Relaxed structures from a DFT study of Sr on Ge's site in GeSe2 (I-42d)

They can include metastable forms and reference structures, such as a clean host or a free molecule. Learned potentials proposed many of the starting structures, and made any amorphous part.

A periodic cell (Ge31Se64Sr, charge +2), relaxed in r2SCAN+rVV10:
96
Lattice="0 -11.5864 -9.6418 -11.5864 0 -9.6418 11.5864 0 -9.6418" pbc="T T T"
Ge -0.124 -8.93 -26.495
Se -1.562 -10.155 -25.092
Ge 2.837 -8.771 -24.1
Se -1.487 -7.141 -22.868
Se 1.465 -10.189 -22.809
Se -4.322 -10.083 -22.835
Ge -2.857 -11.528 -21.659
Ge -8.085 -11.435 -21.741
Ge 2.843 -5.745 -21.694
Sr 0.014 -1.779 -20.723
Se 4.405 -10.162 -20.497
Se -6.951 -9.798 -20.51
Se 1.384 -7.151 -20.474
Se -1.434 -10.111 -20.412
Se -4.341 -7.225 -20.428
Se -1.628 -4.37 -20.336
Ge 5.848 -5.946 -19.357
Ge 5.879 -11.58 -19.291
Ge -5.609 -11.287 -19.277
Ge 0.03 -11.565 -19.232
Ge -5.778 -5.786 -19.201
Ge -0.029 -5.74 -19.208
Se 1.355 -4.053 -18.236
Se 1.473 -10.079 -18.077
Se 7.306 -10.103 -18.104
Se 4.374 -7.273 -18.098
Se -10.672 -10.82 -17.977
Se -7.205 -7.25 -17.996
Se -4.325 -4.335 -18.031
Se -1.409 -7.165 -17.948
Se -0.91 -0.78 -17.938
Se -4.218 -10.079 -17.848
Ge 5.619 -3.036 -16.969
Ge 5.836 -8.695 -16.892
Ge -5.728 -2.839 -16.86
Ge 0.049 -8.67 -16.822
Ge -5.748 -8.621 -16.744
Ge 0.089 -2.649 -16.725
Se -10.155 -7.464 -15.841
Se -4.166 -1.411 -15.764
Se 4.399 -10.135 -15.689
Se 7.197 -7.199 -15.658
Se 4.207 -4.453 -15.745
Se -1.352 -4.199 -15.696
Se -7.175 -10.144 -15.595
Se -1.405 -10.083 -15.617
Se 1.485 -7.274 -15.563
Se -4.315 -7.16 -15.585
Se -7.196 -4.27 -15.649
Se 1.677 -1.443 -15.473
Ge 8.524 -3.018 -14.617
Ge 2.973 -8.727 -14.43
Ge -2.861 -8.631 -14.416
Ge 8.641 -8.589 -14.405
Ge -2.839 -2.841 -14.421
Ge 2.962 -3.015 -14.291
Se -6.947 -1.332 -13.576
Se -7.38 -7.163 -13.364
Se -4.414 -10.052 -13.346
Se -1.397 -7.163 -13.278
Se 4.365 -7.194 -13.262
Se 7.11 -4.34 -13.252
Se -4.29 -4.275 -13.221
Se 1.668 -10.25 -13.06
Se 1.462 -4.407 -13.113
Se -10.078 -4.05 -13.131
Se 4.409 -1.54 -13.126
Se -1.414 -1.45 -13.14
Ge -2.95 -11.45 -12.137
Ge 8.575 -5.77 -12.072
Ge -2.856 -5.777 -12.047
Ge 2.943 -0.051 -11.984
Ge 2.893 -5.886 -11.929
Se -1.159 -10.501 -11.127
Se -4.252 -7.318 -10.908
Se -7.11 -4.461 -10.931
Se 7.321 -1.413 -10.876
Se 1.44 -7.351 -10.762
Se 1.472 -1.449 -10.76
Se -4.393 -1.333 -10.81
Se -1.436 -4.416 -10.724
Se 4.312 -4.398 -10.747
Se -8.508 -1.606 -10.428
Ge -0.023 -5.924 -9.556
Se -4.441 -4.287 -8.583
Se -1.481 -7.464 -8.486
Se -1.428 -1.425 -8.402
Se 4.422 -1.408 -8.426
Se -7.394 -0.972 -8.404
Se 1.404 -4.452 -8.346
Ge -0.027 -2.934 -7.224
Se -4.555 -1.547 -6.165
Se -1.535 -4.408 -6.125
Se 1.405 -1.433 -6.046
Ge 2.986 -2.745 -4.875
Se -1.723 -1.35 -3.98

A periodic cell (Ge15Se32Sr, charge -1, atomic moments summing to 0.7 μB), relaxed in r2SCAN+rVV10 with forces of up to 0.11 eV/Å left:
48
Lattice="-11.5864 0 0 0 -11.5864 0 -5.7932 -5.7932 9.6418" pbc="T T T"
Ge -5.645 -11.572 0.031
Ge -5.767 -5.753 0.141
Ge -11.653 -5.918 0.483
Se -10.191 -3.821 0.935
Se -1.781 -7.682 1.049
Se -10.832 -10.767 1.186
Se -7.06 -1.497 1.215
Se -1.028 -0.766 1.247
Se -4.235 -10.116 1.288
Se -7.187 -7.253 1.316
Se -4.255 -4.396 1.371
Ge -11.974 -9.014 2.356
Ge -11.451 -2.53 2.43
Ge -5.771 -8.759 2.488
Ge -5.636 -2.832 2.516
Se -10.276 -7.577 3.191
Se -7.276 -10.308 3.507
Se -12.942 -4.052 3.468
Se -4.232 -12.941 3.687
Se -9.954 -12.837 3.735
Se -7.147 -4.244 3.675
Se -4.445 -7.291 3.809
Se -13.199 -10.245 3.953
Ge -8.86 -8.888 4.568
Ge -8.65 -14.438 4.849
Ge -14.37 -14.367 4.896
Ge -14.486 -8.615 5.022
Se -7.616 -7.115 5.493
Se -12.87 -7.039 5.718
Se -10.265 -4.226 5.865
Se -10.219 -10.14 6.061
Se -4.151 -4.266 6.097
Se -7.254 -13.046 6.168
Se -13.009 -12.942 6.205
Se -4.354 -10.041 6.309
Ge -8.813 -5.668 7.055
Ge -14.13 -5.643 7.198
Ge -8.781 -11.616 7.254
Ge -14.525 -11.596 7.495
Se -7.02 -16.342 8.057
Sr -6.116 -7.785 8.057
Se -12.67 -15.797 8.406
Se -10.069 -7.222 8.379
Se -10.251 -13.017 8.458
Se -15.992 -13.013 8.636
Se -13.041 -10.107 8.616
Se -7.417 -10.391 8.725
Se -15.045 -7.031 8.721

A periodic cell (Ge31Se64Sr, charge -2), relaxed in r2SCAN+rVV10:
96
Lattice="0 -11.5864 -9.6418 -11.5864 0 -9.6418 11.5864 0 -9.6418" pbc="T T T"
Se -1.305 -10.076 -25.411
Ge -2.836 -8.755 -24.176
Se -4.304 -10.162 -22.946
Se 1.494 -10.072 -22.899
Se -1.452 -7.28 -22.937
Ge 2.897 -11.534 -21.693
Se -7.155 -10.21 -20.602
Se -4.378 -7.226 -20.565
Se -1.443 -4.38 -20.554
Se -1.458 -10.157 -20.508
Se 1.466 -7.206 -20.516
Se 4.304 -10.117 -20.419
Ge -5.772 -11.568 -19.275
Ge -0.004 -11.579 -19.291
Ge 5.77 -11.575 -19.257
Ge 0 -5.796 -19.304
Ge 5.794 -5.778 -19.235
Se -7.273 -7.265 -18.225
Se -1.461 -7.267 -18.152
Se -4.317 -4.299 -18.225
Se -4.364 -10.099 -18.065
Se 1.413 -10.122 -18.075
Se 7.188 -10.141 -18.006
Se -9.809 -9.683 -18.031
Se 4.339 -7.2 -18.008
Se 1.353 -4.407 -17.979
Se -1.787 -1.883 -18.022
Ge -0.045 -8.679 -16.883
Ge -5.828 -8.62 -16.925
Ge -5.758 -2.942 -16.918
Ge 5.744 -8.691 -16.824
Ge -11.351 -8.547 -16.833
Ge -0.239 -3.021 -16.835
Se -4.343 -7.149 -15.815
Se -7.241 -4.418 -15.811
Se 1.295 -1.485 -15.77
Se -1.509 -10.082 -15.68
Se 4.33 -4.265 -15.659
Se 4.279 -10.123 -15.642
Se -7.222 -10.002 -15.609
Se 1.398 -7.276 -15.629
Se 7.247 -7.286 -15.644
Se -4.362 -1.558 -15.604
Se -10.176 -7.064 -15.387
Se -1.413 -4.51 -15.396
Ge -3.018 -8.64 -14.528
Ge -8.575 -2.923 -14.532
Ge 2.832 -2.801 -14.536
Ge 2.802 -8.743 -14.397
Ge -8.649 -8.555 -14.395
Ge -2.936 -3.015 -14.401
Se -4.522 -10.153 -13.534
Se -7.074 -1.403 -13.548
Se -1.563 -7.215 -13.324
Se 4.275 -7.241 -13.293
Se -10.021 -4.35 -13.315
Se 1.443 -4.281 -13.302
Se 7.303 -4.308 -13.275
Se -1.496 -1.494 -13.265
Se 4.299 -1.391 -13.307
Se 1.487 -10.282 -13.162
Se -7.158 -7.231 -13.106
Se -4.425 -4.34 -13.114
Ge -3.049 -11.325 -12.078
Ge 8.701 -5.824 -12.104
Ge 2.874 -5.738 -12.108
Ge -8.545 -0.218 -12.094
Ge -2.9 -0.029 -12.062
Ge -2.953 -5.83 -12.005
Ge -8.632 -5.741 -12.002
Se -1.938 -9.77 -10.872
Se 1.433 -7.18 -10.912
Se -1.472 -4.362 -10.873
Se 4.356 -4.33 -10.919
Se -9.654 -1.78 -10.896
Se 1.454 -1.411 -10.864
Se 7.157 -1.34 -10.947
Se -4.31 -1.446 -10.792
Se -4.309 -7.265 -10.693
Se -7.28 -4.297 -10.698
Sr -0.005 -11.58 -9.678
Ge -0.001 -5.764 -9.655
Ge 5.786 -5.777 -9.694
Se 1.454 -4.29 -8.5
Se -4.341 -4.352 -8.37
Se 4.36 -1.454 -8.402
Se -7.191 -1.413 -8.373
Se -1.423 -1.444 -8.429
Se -1.355 -7.147 -8.323
Ge -5.746 -2.861 -7.188
Ge 0.031 -2.885 -7.228
Se -1.415 -4.278 -5.969
Se 1.487 -1.478 -6.021
Se -4.295 -1.426 -5.991
Ge -2.818 -2.803 -4.744
Se -1.504 -1.265 -3.507

A periodic cell (Ge31Se64Sr, charge +4), relaxed in r2SCAN+rVV10:
96
Lattice="0 -11.5864 -9.6418 -11.5864 0 -9.6418 11.5864 0 -9.6418" pbc="T T T"
Se -1.371 -10.169 -25.408
Ge -2.752 -8.689 -24.16
Se -4.208 -10.129 -22.986
Se 1.441 -10.1 -22.897
Se -1.369 -7.216 -22.946
Ge -2.786 -11.547 -21.713
Ge 2.843 -5.879 -21.607
Se -4.352 -7.248 -20.57
Se -1.388 -10.104 -20.477
Se -7.07 -9.99 -20.522
Se -1.498 -4.392 -20.47
Se 4.358 -10.251 -20.421
Se 1.409 -7.314 -20.4
Se 8.44 -10.015 -19.886
Ge 0.021 -11.567 -19.252
Ge -5.63 -11.516 -19.268
Ge -0.044 -5.83 -19.265
Se -1.359 -1.395 -18.184
Se -10.023 -10.285 -18.116
Se 4.451 -7.369 -18.136
Se -7.193 -7.263 -18.123
Se 1.387 -4.307 -18.138
Se -4.232 -10.064 -18.046
Se 1.446 -10.136 -18.003
Se -1.495 -7.247 -18.027
Se -4.376 -4.373 -18.03
Se 7.305 -10.758 -17.931
Ge -11.472 -8.751 -16.919
Ge -5.747 -8.66 -16.874
Ge -0.025 -8.679 -16.856
Ge 5.951 -8.694 -16.925
Ge -0.068 -2.964 -16.872
Ge -5.87 -3.04 -16.772
Se -10.063 -7.266 -15.762
Se 7.451 -7.271 -15.843
Se 4.32 -4.254 -15.773
Se -7.249 -10.107 -15.74
Se 4.435 -10.086 -15.682
Se 1.422 -7.156 -15.724
Se -1.564 -4.358 -15.691
Se 1.337 -1.446 -15.718
Se -4.309 -7.24 -15.628
Se -4.483 -1.518 -15.577
Se -1.33 -10.134 -15.487
Se -7.264 -4.472 -15.497
Ge 2.973 -8.5 -14.627
Ge 2.846 -2.841 -14.572
Ge -8.662 -8.699 -14.458
Ge -2.964 -8.767 -14.437
Ge -8.779 -3.027 -14.388
Ge -2.888 -2.87 -14.416
Se 1.708 -10.281 -13.486
Se -4.614 -10.134 -13.44
Se 4.272 -1.409 -13.357
Se 4.432 -7.203 -13.326
Se 7.271 -4.37 -13.342
Se 1.465 -4.33 -13.342
Se -1.391 -1.432 -13.291
Se -7.26 -7.293 -13.164
Se -4.296 -4.339 -13.206
Se -1.517 -7.329 -13.138
Se -10.207 -4.415 -13.141
Se -7.236 -1.805 -12.923
Ge 3.648 -11.259 -12.583
Ge 3.034 -5.644 -12.197
Ge 8.706 -5.816 -12.11
Ge 2.851 -0.007 -12.082
Ge -2.871 -5.728 -11.951
Ge 8.077 -0.106 -12.016
Sr -0.198 -9.308 -11.026
Se 6.852 -1.794 -10.961
Se 4.42 -4.288 -10.876
Se -4.28 -1.38 -10.89
Se -4.423 -7.106 -10.836
Se -1.374 -4.274 -10.829
Se 1.442 -1.431 -10.832
Se 1.731 -7.005 -10.722
Se -7.402 -4.359 -10.719
Ge 5.825 -5.801 -9.691
Se -11.157 -0.481 -9.686
Ge -5.82 -5.684 -9.583
Ge 0.106 -5.644 -9.613
Ge 5.527 -0.363 -9.65
Se -1.284 -7.337 -8.634
Se -7.175 -1.332 -8.509
Se -4.349 -4.283 -8.401
Se -1.432 -1.397 -8.384
Se 1.494 -4.265 -8.319
Se 4.161 -1.588 -8.213
Ge -5.778 -2.794 -7.24
Ge 0.004 -2.818 -7.169
Se -4.332 -1.364 -6.011
Se -1.393 -4.229 -5.898
Se 1.462 -1.45 -5.878
Ge -2.907 -2.802 -4.774
Se -1.663 -1.267 -3.331

A periodic cell (Ge31Se64Sr, charge -1, atomic moments summing to 0.6 μB), relaxed in r2SCAN+rVV10:
96
Lattice="0 -11.5864 -9.6418 -11.5864 0 -9.6418 11.5864 0 -9.6418" pbc="T T T"
Ge 0.021 -8.883 -26.571
Se -1.491 -10.087 -25.161
Se 1.516 -10.155 -22.875
Se -1.455 -7.169 -22.868
Se -4.344 -10.077 -22.839
Ge -2.919 -11.582 -21.685
Se -7.164 -10.168 -20.551
Se -1.443 -10.158 -20.49
Se 4.426 -10.149 -20.5
Se -4.32 -7.243 -20.477
Se 1.487 -7.181 -20.526
Se -1.425 -4.378 -20.459
Ge 5.906 -11.56 -19.295
Ge -5.774 -5.807 -19.278
Ge 0.108 -5.747 -19.254
Se -4.314 -4.307 -18.162
Se -10.53 -10.584 -18.095
Se -4.367 -10.175 -18.082
Se 1.452 -10.134 -18.117
Se 7.326 -10.082 -18.097
Se -7.243 -7.26 -18.133
Se -1.362 -7.177 -18.089
Se 4.401 -7.248 -18.13
Se 1.426 -4.15 -18.113
Se -1.297 -1.086 -17.34
Ge -5.828 -8.718 -16.922
Ge 0.044 -8.67 -16.897
Ge 5.841 -8.667 -16.895
Ge 5.816 -2.959 -16.882
Ge -5.745 -2.902 -16.911
Ge 0.009 -2.856 -16.658
Se -7.322 -10.144 -15.759
Se -1.465 -10.076 -15.755
Se -4.367 -7.201 -15.845
Se -7.224 -4.36 -15.792
Se 4.4 -10.121 -15.718
Se -10.198 -7.33 -15.719
Se 1.501 -7.267 -15.671
Se -4.273 -1.507 -15.693
Se 7.21 -7.198 -15.631
Se 4.442 -4.423 -15.618
Se -1.354 -4.41 -15.51
Se 1.612 -1.539 -15.503
Ge -2.95 -8.62 -14.596
Ge 2.922 -8.751 -14.467
Ge -8.704 -8.686 -14.505
Ge 8.67 -8.613 -14.412
Ge 3.029 -3.001 -14.351
Ge -2.866 -2.943 -14.427
Se -4.53 -10.062 -13.598
Se -7.1 -1.359 -13.601
Se -1.493 -7.224 -13.369
Se -10.063 -4.381 -13.4
Se -7.232 -7.267 -13.288
Se 1.523 -10.206 -13.247
Se 4.353 -7.299 -13.244
Se 1.52 -4.407 -13.184
Se -4.358 -4.34 -13.239
Se 7.271 -4.279 -13.211
Se -1.467 -1.462 -13.212
Se 4.441 -1.498 -13.168
Ge -3.028 -11.255 -12.245
Ge -8.639 -5.763 -12.114
Ge -2.904 -5.823 -12.094
Ge -8.527 -0.104 -12.145
Ge 2.891 -5.92 -11.995
Ge 8.662 -5.775 -12.04
Ge 2.973 -0.016 -12.043
Se -1.537 -10.081 -11.037
Se 7.334 -1.321 -10.983
Se -4.31 -7.281 -10.878
Se -1.418 -4.436 -10.882
Se -7.23 -4.333 -10.858
Se 1.493 -1.443 -10.854
Se 1.415 -7.365 -10.829
Se 4.334 -4.425 -10.846
Se -9.468 -1.679 -10.829
Se -4.346 -1.458 -10.85
Sr 10.878 -1.307 -10.539
Ge -5.76 -5.811 -9.718
Ge 0.018 -0.016 -9.666
Ge -0.033 -5.909 -9.64
Ge -5.814 -0.035 -9.646
Se -4.329 -4.366 -8.497
Se 1.423 -4.414 -8.497
Se -1.423 -1.479 -8.481
Se 4.445 -1.427 -8.483
Se -1.44 -7.325 -8.395
Se -7.216 -1.498 -8.391
Ge 0.01 -2.95 -7.285
Se -4.323 -1.515 -6.071
Se 1.464 -1.508 -6.112
Se -1.428 -4.377 -6.044
Ge -2.862 -2.914 -4.864
Ge 2.977 -2.89 -4.907
Se -1.567 -1.206 -3.854

A periodic cell (Ge15Se32Sr, charge -2), relaxed in r2SCAN+rVV10 with forces of up to 0.12 eV/Å left:
48
Lattice="-11.5864 0 0 0 -11.5864 0 -5.7932 -5.7932 9.6418" pbc="T T T"
Ge -5.555 -11.558 0.033
Ge -5.72 -5.798 0.079
Ge -0.07 -5.834 0.054
Se -10.393 -10.36 0.932
Se -4.233 -4.331 1.228
Se -10.413 -4.145 1.153
Se -4.143 -10.105 1.279
Se -7.136 -7.291 1.26
Se -1.467 -7.243 1.288
Se -6.991 -1.387 1.302
Se -1.93 -1.462 1.661
Ge -11.504 -8.882 2.204
Ge -5.681 -8.739 2.46
Ge -5.655 -2.905 2.501
Ge -11.927 -2.819 2.507
Se -10.195 -12.985 3.384
Se -10.133 -7.327 3.442
Se -7.291 -4.309 3.479
Se -13.004 -10.157 3.592
Se -7.203 -10.175 3.593
Se -4.309 -7.279 3.726
Se -13.085 -4.381 3.867
Se -4.49 -13.125 4.021
Ge -8.777 -2.826 4.614
Ge -8.693 -8.691 4.685
Ge -14.327 -8.684 4.852
Ge -14.506 -14.539 5.086
Se -10.279 -4.301 5.674
Se -12.815 -7.191 5.846
Se -7.364 -7.057 5.792
Se -7.35 -12.993 5.894
Se -10.167 -10.064 5.968
Se -4.25 -10.089 6.082
Se -13.03 -13.028 6.195
Se -4.223 -4.453 6.363
Ge -8.797 -5.506 7.041
Ge -8.79 -11.592 7.125
Ge -14.163 -5.885 7.335
Ge -14.466 -11.539 7.362
Se -7.331 -15.914 8.28
Se -7.245 -10.235 8.332
Se -10.054 -7.166 8.269
Se -12.721 -15.911 8.428
Se -10.099 -13.032 8.463
Se -15.89 -13.015 8.562
Se -13.006 -10.125 8.61
Se -15.086 -7.412 8.716
Sr -6.37 -7.091 8.769

A periodic cell (Ge31Se64Sr, charge +2), relaxed in r2SCAN+rVV10:
96
Lattice="0 -11.5864 -9.6418 -11.5864 0 -9.6418 11.5864 0 -9.6418" pbc="T T T"
Se -1.433 -10.161 -25.401
Se -4.224 -10.13 -22.964
Se 1.465 -10.128 -22.969
Se -1.409 -7.193 -22.964
Ge 2.895 -11.562 -21.73
Ge 2.842 -5.862 -21.705
Se -7.14 -10 -20.682
Se -4.396 -7.205 -20.631
Se -1.496 -4.341 -20.555
Se -1.406 -10.136 -20.547
Se 1.384 -7.285 -20.512
Se 4.287 -10.136 -20.449
Se 9.13 -10.353 -20.12
Ge -5.745 -11.521 -19.393
Ge -0.059 -5.798 -19.357
Ge 0.034 -11.553 -19.304
Ge 5.735 -5.895 -19.226
Se -1.253 -1.306 -18.287
Se -7.186 -7.246 -18.158
Se -1.544 -7.225 -18.168
Se 1.376 -4.34 -18.159
Se -4.312 -10.106 -18.148
Se 1.415 -10.055 -18.077
Se -4.357 -4.354 -18.074
Se -9.935 -10.259 -17.974
Se 7.138 -10.231 -17.965
Se 4.304 -7.33 -17.947
Ge -11.507 -8.767 -16.907
Ge -5.731 -8.65 -16.927
Ge -0.122 -8.655 -16.939
Ge -5.806 -2.919 -16.857
Ge -0.085 -2.936 -16.926
Ge 5.816 -8.732 -16.762
Se -7.233 -10.09 -15.785
Se -10.103 -7.265 -15.762
Se 1.269 -7.098 -15.77
Se 4.247 -4.256 -15.797
Se -4.283 -7.231 -15.7
Se 7.269 -7.244 -15.664
Se -7.237 -4.385 -15.653
Se -1.503 -4.398 -15.704
Se -4.302 -1.51 -15.676
Se 1.312 -1.443 -15.709
Se -1.419 -10.125 -15.614
Se 4.186 -10.076 -15.402
Ge 2.837 -2.805 -14.567
Ge -8.657 -8.694 -14.508
Ge 8.78 -8.665 -14.521
Ge 2.648 -8.457 -14.499
Ge -8.734 -2.976 -14.482
Ge -2.995 -8.773 -14.449
Ge -2.902 -2.968 -14.438
Se 1.504 -10.352 -13.494
Se -4.578 -10.244 -13.546
Se 7.212 -4.341 -13.374
Se -7.253 -7.247 -13.277
Se 4.245 -7.192 -13.309
Se -10.177 -4.381 -13.251
Se 1.429 -4.271 -13.322
Se -1.421 -1.516 -13.282
Se 4.301 -1.425 -13.34
Se -1.523 -7.344 -13.177
Se -4.341 -4.424 -13.216
Ge 3.738 -11.101 -12.994
Se -7.309 -1.758 -12.954
Ge 8.668 -5.766 -12.158
Ge 3.004 -5.533 -12.149
Ge 8.298 -0.083 -12.128
Ge -2.815 -0.016 -12.105
Ge -2.946 -5.859 -11.949
Sr 0.118 -9.31 -11
Se 6.877 -1.59 -10.967
Se 4.47 -4.194 -10.91
Se -4.333 -1.406 -10.927
Se 1.465 -1.416 -10.863
Se -7.324 -4.468 -10.772
Se -1.48 -4.342 -10.846
Se -4.363 -7.331 -10.748
Se 1.763 -6.883 -10.636
Ge 5.817 -5.755 -9.717
Ge 0.017 -5.641 -9.585
Se -10.879 -0.525 -9.599
Ge 5.679 -0.061 -9.627
Se -1.318 -7.396 -8.652
Se -7.253 -1.37 -8.613
Se -4.427 -4.369 -8.471
Se 1.443 -4.24 -8.365
Se -1.437 -1.367 -8.44
Se 4.28 -1.44 -8.3
Ge -5.855 -2.85 -7.35
Ge -0.03 -2.808 -7.208
Se -4.386 -1.437 -6.15
Se -1.453 -4.296 -6.066
Se 1.445 -1.433 -5.955
Ge -2.951 -2.869 -4.912
Se -1.634 -1.389 -3.603

A periodic cell (Ge31Se64Sr, charge +2), relaxed in r2SCAN+rVV10:
96
Lattice="0 -11.5864 -9.6418 -11.5864 0 -9.6418 11.5864 0 -9.6418" pbc="T T T"
Se -0.911 -9.77 -25.022
Se -4.194 -10.132 -23.197
Se 1.569 -10.083 -22.891
Se -1.392 -7.081 -22.866
Ge -2.866 -11.562 -21.782
Ge 2.862 -5.796 -21.642
Se -1.405 -10.125 -20.623
Se -7.164 -10.012 -20.615
Se 4.383 -10.198 -20.457
Se 1.421 -7.254 -20.465
Se -4.305 -7.218 -20.541
Se -1.51 -4.329 -20.386
Ge 0.014 -11.578 -19.366
Ge -5.773 -11.488 -19.366
Ge -5.753 -5.805 -19.318
Ge -0.033 -5.82 -19.26
Se -4.292 -10.09 -18.162
Se -9.765 -9.976 -18.244
Se 7.167 -10.028 -18.226
Se -1.43 -1.794 -18.236
Se 1.434 -10.153 -18.124
Se -1.476 -7.303 -18.108
Se -7.16 -7.205 -18.038
Se 4.339 -7.181 -18.03
Se 1.42 -4.428 -18.02
Se -4.398 -4.334 -18.014
Ge -5.699 -8.674 -16.873
Ge -0.017 -8.724 -16.906
Ge 5.776 -8.619 -16.857
Ge -0.079 -3.026 -16.839
Sr -2.852 -0.158 -16.277
Se -9.835 -7.155 -15.767
Se 1.442 -7.246 -15.753
Se 7.36 -7.172 -15.816
Se -1.442 -10.181 -15.684
Se 4.38 -10.109 -15.675
Se 4.355 -4.238 -15.747
Se 1.371 -1.482 -15.733
Se -7.118 -10.123 -15.643
Se -4.284 -7.281 -15.582
Se -7.534 -4.421 -15.599
Se -1.475 -4.508 -15.548
Se -4.903 -1.89 -15.119
Ge 2.916 -8.627 -14.519
Ge 8.822 -8.471 -14.497
Ge 2.905 -2.824 -14.516
Ge -8.538 -8.661 -14.437
Ge -2.828 -8.746 -14.414
Ge -2.982 -3.177 -14.331
Se -1.541 -1.468 -13.464
Se 4.388 -7.192 -13.353
Se 1.396 -9.991 -13.336
Se 1.507 -4.313 -13.317
Se 7.249 -4.29 -13.303
Se 4.382 -1.416 -13.314
Se -7.194 -7.194 -13.164
Se -10.263 -4.402 -13.162
Se -4.208 -10.141 -13.063
Se -1.378 -7.374 -13.134
Se -4.353 -4.564 -13.054
Se -7.585 -1.475 -12.933
Ge 2.982 -5.723 -12.13
Ge 2.948 -0.011 -12.074
Ge 8.684 -5.698 -12.049
Ge 8.834 -0.07 -11.983
Ge 2.683 -11.355 -11.895
Ge -2.836 -5.958 -11.923
Se -4.374 -1.369 -10.981
Se 1.429 -1.437 -10.951
Se -1.109 -10.244 -10.862
Se 1.539 -7.149 -10.909
Se 4.428 -4.326 -10.879
Se -1.464 -4.37 -10.84
Se -7.274 -4.35 -10.802
Se 7.363 -1.487 -10.75
Se -4.327 -7.29 -10.669
Se -10.906 -0.012 -9.965
Ge 0.104 -5.708 -9.705
Ge 5.785 -0.101 -9.653
Ge -5.79 -5.754 -9.608
Se -1.278 -7.245 -8.505
Se 1.489 -4.272 -8.459
Se -4.351 -4.242 -8.488
Se -1.449 -1.429 -8.542
Se -7.217 -1.324 -8.499
Se 4.306 -1.444 -8.384
Ge 0.311 -8.535 -7.366
Ge -5.778 -2.79 -7.279
Ge -0.004 -2.84 -7.295
Ge 5.551 -3.097 -7.206
Se -1.427 -4.298 -6.09
Se -4.298 -1.382 -6.057
Se 1.39 -1.407 -6.014
Ge -2.88 -2.876 -4.871
Ge 2.699 -2.892 -4.718
Se -1.385 -1.486 -3.63

A periodic cell (Ge31Se64Sr, charge +2), relaxed in r2SCAN+rVV10:
96
Lattice="0 -11.5864 -9.6418 -11.5864 0 -9.6418 11.5864 0 -9.6418" pbc="T T T"
Se 0.744 -10.908 -27.433
Ge -0.236 -8.904 -26.4
Se -1.624 -10.096 -24.909
Ge 2.828 -8.714 -24.13
Se 1.5 -10.108 -22.761
Se -1.527 -7.177 -22.792
Se -4.46 -10.118 -22.725
Se 4.45 -10.116 -20.525
Se 1.469 -7.075 -20.525
Se -1.501 -10.187 -20.438
Se -4.306 -7.246 -20.436
Se -1.412 -4.323 -20.435
Se -7.573 -10.418 -20.332
Ge 5.98 -11.49 -19.342
Ge -5.825 -5.852 -19.278
Ge 0.104 -5.661 -19.19
Se 1.464 -10.076 -18.191
Se -4.299 -4.386 -18.199
Se -4.458 -10.207 -18.129
Se 7.365 -10.033 -18.085
Se -7.311 -7.306 -18.146
Se 4.414 -7.24 -18.127
Se -1.351 -7.124 -18.08
Se 1.475 -4.049 -18.094
Se -1.082 -0.834 -17.303
Ge -5.89 -8.752 -16.929
Ge 0.051 -8.66 -16.928
Ge 5.846 -8.655 -16.887
Ge 5.784 -3.076 -16.843
Ge 0.16 -2.77 -16.54
Se -4.432 -7.21 -15.889
Se -7.17 -4.32 -15.883
Se -1.5 -10.06 -15.842
Se 4.355 -10.114 -15.8
Se -10.217 -7.425 -15.84
Se -4.139 -1.475 -15.846
Se -7.348 -10.172 -15.699
Se 1.471 -7.253 -15.659
Se 7.142 -7.168 -15.565
Se -1.36 -4.311 -15.648
Se 4.423 -4.523 -15.548
Se 1.721 -1.522 -15.317
Ge -2.953 -8.591 -14.666
Ge 2.926 -8.734 -14.519
Ge -2.864 -2.917 -14.445
Ge 8.507 -8.572 -14.26
Ge 3.086 -3.088 -14.225
Se -6.863 -1.302 -13.75
Se -4.497 -10.041 -13.622
Se -1.495 -7.147 -13.497
Se -7.354 -7.023 -13.497
Se 1.517 -10.305 -13.388
Se -4.364 -4.346 -13.323
Se 4.321 -7.395 -13.157
Se 7.265 -4.242 -13.174
Se -1.49 -1.474 -13.168
Se 1.498 -4.455 -13.125
Se 4.477 -1.524 -13.093
Se -9.915 -3.707 -12.999
Ge -2.969 -11.216 -12.303
Ge -2.918 -5.834 -12.149
Ge -8.577 -5.691 -11.991
Ge 8.635 -5.733 -11.98
Ge -2.967 -0.022 -11.994
Ge 2.992 -0.024 -12.005
Ge 2.834 -6.007 -11.941
Se -9.442 -2.073 -11.313
Se -1.449 -10.058 -11.105
Se -4.322 -7.334 -10.983
Se 7.429 -1.277 -10.995
Se -4.433 -1.511 -10.861
Se 1.32 -7.454 -10.818
Se -1.479 -4.488 -10.835
Se 4.276 -4.48 -10.833
Se -7.056 -4.343 -10.818
Se 1.497 -1.444 -10.83
Sr 10.816 -1.302 -10.577
Ge -5.659 -5.896 -9.684
Ge 0.017 -0.018 -9.654
Ge -0.105 -5.992 -9.616
Ge -5.882 -0.141 -9.6
Se 4.515 -1.396 -8.582
Se 1.386 -4.502 -8.506
Se -4.288 -4.407 -8.456
Se -1.57 -7.426 -8.406
Se -1.426 -1.478 -8.446
Se -7.273 -1.581 -8.33
Ge 5.928 -2.866 -7.4
Ge 0.017 -2.981 -7.32
Se 1.509 -1.42 -6.291
Se -4.33 -1.594 -6.104
Se -1.282 -4.395 -5.924
Ge 3.152 -2.669 -5.171
Ge -2.841 -2.943 -4.86
Se -1.541 -1.197 -3.915
Ge 3.148 -0.141 -2.794
